[GGA-PBE] cubic PbZrO3 (Pm-3m), relaxed from Pm-3m: V/N = 15 Å³ per atom; vs expt.: PbZrO3 (Pbam): volume = 14.27 Å³/atom (100 K, diffraction)
[optB88-vdW] NbNiSi4 (F222), external pressure of 8 GPa: V/N = 14 Å³ per atom